{"compound": "AuCa3N", "space_group": "Pm-3m, No. 221", "method": "r²SCAN", "remark": "without LO-TO splitting", "highest phonon wavenumber at q = 0 (without LO–TO splitting) [cm⁻¹]": 330}
{"compound": "CoNi4Pd", "space_group": "Cmmm, No. 65", "system": "under biaxial strain of +1.5% in the (001) plane", "method": "HSE06", "remark": "doubtful: it relaxed to a cell whose proportions differ from the given one's by over 8%", "theoretical band gap [eV]": 0.00}
{"compound": "NSnZr2", "space_group": "R-3m, No. 166", "method": "PBEsol", "remark": "without LO-TO splitting", "highest phonon wavenumber at q = 0 (without LO–TO splitting) [cm⁻¹]": 534}
{"compound": "CuHf2Mo", "space_group": "P4/mmm, No. 123", "method": "r²SCAN", "near-Fermi-level density of states (DOS, window half-width ≈ 0.2 eV) [states/eV per atom]": 0.838, "mean Fermi velocity ⟨vF⟩ [10⁵ m/s]": 4.194, "Drude ħω_p (rms average over x, y and z) [eV]": 5.121, "Drude ħω_p (ab-plane component) [eV]": 5.205, "Drude plasma energy ħω_p along the c axis [eV]": 4.949, "directionally averaged resistivity–mean free path product [10⁻¹⁶ Ω m²]": 8.913}
{"compound": "CsKNa2Se2", "space_group": "P4mm, No. 99", "method": "LDA", "theoretical smallest valence-to-conduction band gap at the same k-point [eV]": 1.776}
{"compound": "Cd2HfO6Sn", "space_group": "R3, No. 146", "method": "optB88-vdW", "atomic volume [A^3/atom]": 12.8}
{"compound": "indium(III) arsenide", "space_group": "P42/mnm, No. 136", "method": "M06-2X", "theoretical smallest valence-to-conduction band gap at the same k-point [eV]": 3.057, "measured": "InAs (zinc blende, F-43m): band gap = 0.42 eV"}
{"compound": "As3Cd2NSi2", "space_group": "C2, No. 5", "method": "PBEsol", "formation energy per atom [eV/atom]": -0.15}